Simulation summary

Crystal & Space group & Case & Functional & V/N [Å^3/atom] & expt. \\
\hline
Nb2BiLiO6 & #123 & - & PBE & 13.1 & - \\
NiMgO2 & #166 & (0001) plane strained biaxially by -2.4% & MACE-MPA-0 (machine-learned potential) & 9.4 & - \\
Zn3S2Te & P3m1 & +2% biaxial strain in the (0001) plane & LDA & 21.9 & - \\
HfTi3O8 & P-4m2 & - & r²SCAN & 10.1 & - \\
Si2CGe & P-4m2 & +1% biaxial strain in the (001) plane & PET-OMat-S (machine-learned potential) & 15.5 & - \\
ordered Hf0.5Ti0.5O2 & #119 & at p = 6 GPa & PET-OMAD-S (machine-learned potential) & 12.2 & - \\
VZr3C4 & #221 & (110) plane strained biaxially by -1% & PBEsol & 11.6 & - \\
IrNiSi2 & Pmn21 & - & MACE-MPA-0 (machine-learned potential) & 13.4 & - \\
rock salt HfC & - & - & RPBE+SOC & 12.7 & - \\
CoNb & #221 & [111] axis strained uniaxially by -0.5% & MACE-MPA-0 (machine-learned potential) & 14.6 & - \\
Re2GaCsO6 & #123 & (001) plane strained biaxially by -2% & PET-OMat-S (machine-learned potential) & 13.3 & - \\
chalcopyrite ZnSnAs2 & I-42d & at 3 GPa & PBEsol & 23.9 & ZnSnAs2 (I-42d) at ambient pressure: volume 25.04 Å³/atom (diffraction) \\
ordered PbZnS1.5Se0.5 & #156 & - & AM05+U & 26.1 & - \\
InAuTe2 & #187 & at p = 1 GPa & MACE-MPA-0 (machine-learned potential) & 36.0 & - \\
Ta2FeBiO8 & #8 & - & PET-OMat-S (machine-learned potential) & 13.1 & - \\
Re7W & #47 & [100] axis strained uniaxially by -1.5% & PBEsol & 14.7 & - \\
PtNiS2 & R3m & - & PBE+D3(BJ) & 15.8 & - \\
BiSbO4 & #65 & - & MACE-MPA-0 (machine-learned potential) & 14.7 & BiSbO4 (C2/c): volume 12.86 Å³/atom (293 K, diffraction) \\
NbZrTi2Si4 & Pm & - & PBEsol & 15.4 & - \\
NiLa2O4 & #69 & - & MACE-MPA-0 (machine-learned potential) & 13.6 & NiLa2O4 (Cmce): volume 13.39 Å³/atom (diffraction) \\
HoReFe11 & Imm2 & - & PBE & 12.8 & - \\
w-BN & - & [1-100] axis strained uniaxially by -1% & PBEsol & 5.9 & unstrained BN (F-43m): volume 5.91 Å³/atom (diffraction) \\
SrB6 & Pm-3m & - & r²SCAN & 10.5 & - \\
SnCr3O8 & #12 & (001) plane strained biaxially by +0.75% & LDA & 9.8 & - \\